Simulation summary

rVV10 predicts that Ir substituting for Bi in rhombohedral Bi2Se3 (space group R-3m) (1 in 14) has a substitutional energy of 1.29 eV.

DFT-PBEsol gives Mg2ZnHgSe4 (space group Cm) an average volume per atom of 25.8 A^3/atom.

r²SCAN+SOC predicts that Ga substituting for Hf in HfSi2 (space group C2/c) (1 in 10) has an electronic density of states near the Fermi level (within about 0.4 eV) of 0.252 states/eV per atom.

DFT (r2SCAN) predicts that a Cu(Cd) center in CdZnTe2 (space group R3m) (1 in 7) has a unit-cell parameter a of 4.429 Å, a unit-cell edge length c of 21.88 Å, a ⟨dNN⟩ (dopant site, 4-fold coordination) of 2.568 Å and a change in average atomic volume of -2.629 %.

When PrAlGe (I41md) is measured, the net moment is 0.767 μB/atom (along c, at a low temperature, from the magnetisation, on a single crystal). DFT (r2SCAN) gives PrAlGe (space group I41md) a net magnetization of 0.77 μB/atom.

DFT (r2SCAN) gives VTa2NbC4 (space group R3m) an average volume per atom of 10.6 A^3/atom.

r²SCAN+SOC predicts that the (101) surface of LaTi2Ga4 (space group I4/mmm) (12.7 Å film) (remark: doubtful: it includes the strain energy of another functional's geometry) has a γ_surf of 1.30 J/m².

DFT-PBEsol predicts that YTi6Sn4 (space group R-3m) has a compression modulus of 109 GPa.

MACE-MPA-0 (machine-learned potential) gives a Bi(S) center (next to 1 Li) in Li2ThTl2S4 (space group C2/m) (1 in 16) a substitutional energy of 2.88 eV.

PBEsol+DMFT predicts that Zr2WTiTe8 (space group C2/m) has a maximum long-time d-shell magnetic moment in the paramagnetic phase of 0.117 μB, an instantaneous d-shell moment (maximum over sites) of 1.567 μB and a quasiparticle mass renormalization of 1.026.

hybrid DFT (HSE06) predicts that a (010)-oriented Ta2Rh3 surface (space group Fdd2) (13.1 Å film) (remark: doubtful: it includes the strain energy of another functional's geometry) has a γ_surf of 2.94 J/m².

DFT (r2SCAN) gives V2SnPtS7Te (space group Cm) a ΔEf of -0.62 eV per atom.

In the lab, undoped MgSiAs2 (I-42d) shows an optical gap of 1.83 eV (at an unstated temperature). hybrid DFT (HSE06) predicts that an Au(Si) center in chalcopyrite magnesium silicon arsenide (10% Au) (remark: doubtful: the moment doesn't fit the electron count, so bands are partly filled on this k-mesh) has a theoretical widest DOS gap near the Fermi level EF of 1.152 eV, a theoretical occupied-unoccupied gap of 0.000 eV, a total spin moment per cell of 1.25 μB and a largest atomic spin magnetic moment of 0.185 μB.

rVV10 gives the (110) surface of TiRhCoSn (space group F-43m) (6.5 Å film) (remark: not the ground state; doubtful) a largest atomic spin magnetic moment of 0.000 μB.

hybrid DFT (HSE06) predicts that Br substituting for I (site 2 of 2) in GaI2 (space group C2) (1 in 16) has a d_avg (doped site to nearest atom) of 2.353 Å and a change in average atomic volume of -1.293 %.

DFT-PBEsol gives a Sr(Ga)× center in SrCaGa4O8 (space group Imm2) (28-atom cell) a total spin moment per cell of 1 μB and a largest atomic spin magnetic moment of 0.220 μB.

DFT (LDA) predicts that Ag2In (space group P-6m2) (remark: doubtful) has an electronic density of states near the Fermi level (within about 0.4 eV) of 0.255 states/eV per atom.

hybrid DFT (HSE06) gives a (10-10)-oriented ZrPdSn surface (space group P63/mmc) (12.1 Å film) a vacuum work function of 4.80 eV.

DFT (r2SCAN) gives a V(Al)× center in Al2BiSbO8 (space group Cmmm) (24-atom cell) a total spin moment per cell of 3 μB and a largest atomic spin magnetic moment of 0.589 μB.

PET-OMat-S (machine-learned potential) gives Ta3NbV (space group C2/m) a compression modulus of 176 GPa.

DFT-PBEsol predicts that Ba2Ti2PN3 (space group Imma) has an electronic density of states near the Fermi level (within about 0.4 eV) of 0.108 states/eV per atom.

DFT-PBEsol gives a (110)-oriented MnCo3Ga4 surface (space group P4/mmm) (9.9 Å film) a vacuum work function of 4.85 eV.

DFT (r2SCAN) gives a (100)-oriented RbNbAsO5Cl surface (space group P4/nmm) (13.4 Å film) an E_vac − E_VBM of 7.75 eV.

Experimentally, ZnSe (F-43m) has a surface energy of 0.6 J/m² ((110) face, fracture energy, fracture experiments). DFT-PBEsol gives the (11-20) surface of ZnSe (space group R3m) (6.0 Å film) a γ_surf of 0.41 J/m².